First-principles data

Li2In2SiS6 (Cc)
functional: HSE06
calculated Eg (direct): 3.296 eV
Hill-averaged shear modulus GH: 18.29 GPa
E_VRH: 45.21 GPa
Poisson's ratio (Hill): 0.236
isotropic aggregate VP: 4.120 km s⁻¹
S-wave velocity of the polycrystalline material: 2.422 km s⁻¹
lab value: band gap = 3.61 eV (powder)